Computed values

As measured, unstrained Fe0.5Ni0.5 (alloy, Fm-3m) has a saturation moment per atom of 1.65 μB (magnetisation). We ran PBEsol on L10 FeNi (P4/mmm) (under uniaxial strain of -1% in the [110] direction) and found that its net magnetic moment μ is 1.6 μB per atom.
We ran PBEsol on TiIrCo2Si4 (Pm) (at 4 GPa) and found that its lattice constant a is 5.083 Å, its length of lattice vector b is 3.667 Å, its c is 5.661 Å, its ρ_calc is 8.049 g/cc, its average nearest-neighbor distance is 2.391 Å and its d_min(Ti–first shell) is 2.486 Å.
We ran LAK on Zn5Se2Te3 (I-4m2) and found that its E_form is -0.7 eV/atom.
We ran PBE on RuTaNbO6 (C2/m) (remark: doubtful) and found that its DOS near EF (about ±0.4 eV) is 0.388 states/eV per atom.
We ran PBE on Pb4S3Se (C2/m) and found that its E_form is -0.5 eV/atom.
We ran SevenNet-0 (machine-learned potential) on PbTi2SnO6 (Fm-3m) and found that its lowest zone-centre optic mode frequency (negative when imaginary) is -209.4 cm^-1.
We ran PBE on Fe7Ni (Im-3m) (-3% uniaxial strain along [110]) and found that its net magnetic moment μ is 2.2 μB per atom.
When In3GaAl3P7 (Cm) (fixed In3GaAl3As7 cell) is calculated with PBEsol, the theoretical band gap Eg is 0.5 eV.